Crystal	Symmetry	Case	Method	Remark	Result	experiment
HfZrN(010) surface	Cmmm, #65	15.4 Å thick film	PBE	-	surface energy 2.11 J/m2	-
face-centered cubic Cd(001) surface	-	6.8 Å thick film	PBE+SOC	doubtful	density of states within about 0.2 eV of the Fermi level 0.396 states/eV per atom	-
B2 CuZn	-	-	PBE	doubtful: it includes the strain energy of another functional's geometry	formation energy -0.09 eV/atom	formation enthalpy -23.9 kJ/mol, or -0.124 eV/atom
LaLuS3(100) surface	P2_1/m, #11	20.6 Å thick film	PBEsol	-	electron affinity 3.69 eV	-
Li2CuO2	Immm, #71	-	PBEsol+D3(BJ)	-	computed widest gap near the Fermi level 0.735 eV; computed gap between filled and empty levels 0.000 eV	-
Ga4As3P	P-43m	neutral As-on-P antisite, 32-atom cell	HSE06@PBE	-	computed widest gap near the Fermi level 1.562 eV; computed gap between filled and empty levels 1.562 eV	Ga4As3P (alloy, F-43m): band gap 1.72 eV (film, photoluminescence)
Co2NiSi6	I4/mmm, #139	-	r2SCAN	-	density of states within about 0.2 eV of the Fermi level 0.227 states/eV per atom	-
fcc Co	-	-	LDA	-	density of states within about 0.2 eV of the Fermi level 1.099 states/eV per atom; mean Fermi velocity 3.918 10⁵ m/s; spin polarisation near the Fermi level -73.50 %; largest spin moment on one atom 1.629 μB	Co (cubic close-packed (fcc), nanocrystalline, Fm-3m): ordered moment 1.8 μB (film, 21.6 nm, for Co, 300 K, SQUID magnetometry)
C40 CrSi2(0001) surface	P6_222, #180	4.2 Å thick film	PBEsol	-	largest spin moment on one atom 1.437 μB	-
MoSSe	Cm, #8	freestanding sheet, 1 layer thick	HSE06@PBE	-	computed band gap 2.00 eV	MoSSe (P3m1): optical gap 1.78 eV (film, 1 layer, 0 K, photoluminescence of the neutral exciton)
ScHO2	Cmc21	sheet, 2 layers	rev-vdW-DF2	-	electron effective mass 0.92 m_e	-
3R-MoS2	R3m	sheet, 4 layers	PBE+D3(BJ)	doubtful	ionization potential 5.06 eV	MoS2 (2H monolayer, P63/mmc): ionisation energy 6.02 eV (monolayer, UPS)
ordered CaSn0.5Ge0.5	Amm2, #38	-	optB88-vdW	-	density of states within about 0.2 eV of the Fermi level 0.430 states/eV per atom; mean Fermi velocity 4.407 10⁵ m/s	-
ordered PbS0.25Se0.75(110) surface	P4/mmm, #123	12.1 Å thick film	PBE	doubtful: the k-points may have missed a band edge, or a crossing of bands	computed smallest direct gap 1.141 eV	-
WGeSi	I4mm	(100) surface, 4.9 Å film	PBEsol	-	work function 4.86 eV	-
ordered Sn0.25Ge0.75(001) surface	C2/m, #12	H-terminated 21.5 Å slab	PBE	-	work function 4.06 eV	-
WB	C2/c, #15	V_W× defect, periodic cell with 32 atoms	PBE	-	density of states within about 0.4 eV of the Fermi level 0.334 states/eV per atom	-
ordered In0.5Ga0.5Te(11-20) surface	R-3m, #166	6.4 Å thick film	PBE	-	surface energy 0.26 J/m2	-
3R-MoSe2	-	freestanding sheet, 1 layer thick	rev-vdW-DF2	-	electron affinity 4.01 eV	-
hcp Os	-	+1.5% biaxial strain in the (0001) plane	PBE	-	density of states within about 0.4 eV of the Fermi level 0.607 states/eV per atom	-
Ru2Ni	P-3m1, #164	Ag_Ni defect, x_Ag = 11.1%	PBEsol	-	density of states within about 0.4 eV of the Fermi level 1.281 states/eV per atom	-
HfMoCN	P3m1, #156	-	MACE-MPA-0 (machine-learned potential)	-	shear modulus (Hill average) 94.60 GPa; Young's modulus (Hill average) 253.0 GPa; elastic constant C11 432.0 GPa; elastic constant C12 162.8 GPa; elastic constant C13 142.2 GPa; elastic constant C33 585.9 GPa	-
ordered Si1.5Ge0.5C	Pm, #6	-	GFN1-xTB (tight binding)	-	density of states within about 0.4 eV of the Fermi level 0.065 states/eV per atom; shear modulus (Hill average) 74.26 GPa; Young's modulus (Hill average) 187.8 GPa; highest zone-centre vibration of the computed cell 586.4 cm⁻¹; energy of mixing from SiGe and SiC in the Pm structure 68.21 meV/atom	-
FeB-type HfSi(100) surface	-	3.5 Å thick film	PBE	-	density of states within about 0.2 eV of the Fermi level 0.878 states/eV per atom	-